Calculated properties

KDy(CO₃)₂ (C2/c) by the Hubbard-I limit (on PBEsol, with multiplets scaled to measurement) => f-ion valence in the Hubbard-I approximation 3, energy cost of promoting an electron from the occupied bands into the f states within Hubbard-I 5.3 eV
Ho₆ZnS₄ (Cmcm) by the Hubbard-I limit (on PBEsol, with multiplets scaled to measurement) => f-ion valence in the Hubbard-I approximation 3, energy cost of promoting an electron from the occupied bands into the f states within Hubbard-I 2.0 eV